With PBEsol+D3(BJ), we obtain for Cu3Li (I4/mmm) a theoretical band gap of 0.00 eV.
Calculations on the (11-20) surface of ZnMgO2 (R3m) (4.8 Å film) with PBEsol yield a theoretical band gap of 2.04 eV. As measured, Mg0.5Zn0.5O (alloy) has a band gap of 4.5 eV (film).
Calculations on Mg6SeTe5 (P-3m1) with LDA yield a theoretical band gap of 0.22 eV.
Calculations on TiCo (P4/mmm) with PBEsol yield a theoretical band gap of 0.00 eV. In experiments on TiCo (Pm-3m), the band gap is 0 eV (a metal, no gap).
Calculations on the (100) surface of Ga2InP2As (Imm2) (6.1 Å film) with HSE06@PBE yield a theoretical band gap of 1.14 eV.
Calculations on In9Co2K (P6/mmm) with PBEsol yield a theoretical band gap of 0.00 eV.
With revPBE, we obtain for VPtSi (F-43m) a theoretical band gap of 0.00 eV.
With PBE, we obtain for TiZr2HfS4O4 (C2) a theoretical band gap of 0.61 eV.
Calculations on the (110) surface of CuLiH2 (I-42d) (7.5 Å film) with PBE+D3(BJ) yield a theoretical band gap of 1.61 eV.
With PBE+D3(BJ), we obtain for a 2D sheet of Ta2SSe3 (Pm) (1 layer) a theoretical band gap of 0.00 eV.
Calculations on SnZr2Ba3O9 (Cmmm) with B3LYP yield a theoretical band gap of 5.61 eV.
With LDA, we obtain for BN (P-6m2) a theoretical band gap of 4.19 eV. In the lab, it shows an optical gap of 6.04 eV (deep-UV cryogenic micro-photoluminescence of the exciton).
With PBEsol, we obtain for the (10-11) surface of Au2Ni3 (R-3m) (9.4 Å film) a theoretical band gap of 0.00 eV.
With WC, we obtain for the (10-10) surface of NiMnTe2 (P-3m1) (3.5 Å film) a theoretical band gap of 0.00 eV.
Calculations on the (11-20) surface of Al2CO (R3m) (9.7 Å film) with r2SCAN yield a theoretical band gap of 0.48 eV.
Calculations on the (010) surface of M'-TaYO4 (16.6 Å film) with LDA yield a theoretical band gap of 3.98 eV. As measured, TaYO4 (P2/c) has an optical gap of 5.1 eV (at an unstated temperature, from absorption and luminescence, on a powder).
Calculations on a (0001) film of Sb (about 7 Å thick, with Bi for the outermost Sb) with LDA yield a theoretical band gap of 0.00 eV.
Calculations on HfO2 (P42/nmc) with HSE06@PBE yield a theoretical band gap of 6.44 eV. Measurements on HfO2 (amorphous) find a band gap of 5.7 eV (electron energy loss spectroscopy).
Calculations on the (110) surface of diamond-cubic Ge (Fd-3m) (6.0 Å film, hydrogen-capped) with PBE yield a theoretical band gap of 1.05 eV.
With PBEsol, we obtain for Al2Ga2AsSb3 (Pm) a theoretical band gap of 0.40 eV.
Calculations on SnGe3Se4 (P21/m) with HSE06 yield a theoretical band gap of 0.86 eV.
With PBEsol+D3(BJ), we obtain for GaAl3O6 (R3) a theoretical band gap of 4.82 eV. Experimentally, GaAl3O6 (alloy, R-3c) has a band gap of 7.88 eV (film, XPS energy-loss onset).
Calculations on ZnSrBaTeO6 (F-43m) with PBE yield a theoretical band gap of 0.00 eV.
Calculations on Ga3AlO6 (Cm) with PBE0@PBE yield a theoretical band gap of 4.92 eV. Experimentally, Al0.5Ga1.5O3 (alloy, monoclinic beta, C2/m) has a band gap of 5.15 eV (film, XPS energy loss onset).
With PBE, we obtain for Si3Ge3N8 (P-6) a theoretical band gap of 3.26 eV.
With PBEsol, we obtain for the (11-20) surface of SnPb (R-3m) (6.8 Å film) a theoretical band gap of 0.00 eV.
With AM05, we obtain for IrTi2ZrHf4Si8 (Pm) a theoretical band gap of 0.00 eV.
Calculations on rock-salt SrTe with HSE06@PBE yield a theoretical band gap of 2.40 eV. In the lab, it shows a smallest direct gap of 3.6 eV (optical spectroscopy).
Calculations on SrCaC2O6 (R-3) with SCAN yield a theoretical band gap of 5.68 eV.
Calculations on the (001) surface of HfNb2O6 (P42/mnm) (9.0 Å film) with HSE06 (remark: doubtful: the cells may differ in a second way, such as a distortion that only some of them made, so their differences needn't come from the stated change) yield a theoretical band gap of 2.10 eV.
Calculations on NbYO4 (P2/c) with BLYP yield a theoretical band gap of 3.43 eV. When NbYO4 (C2/c) is measured, the band gap is 4.4 eV (transmittance).
Calculations on GeGa2Te4 (R3m) with vdW-DF-C09 yield a theoretical band gap of 0.00 eV.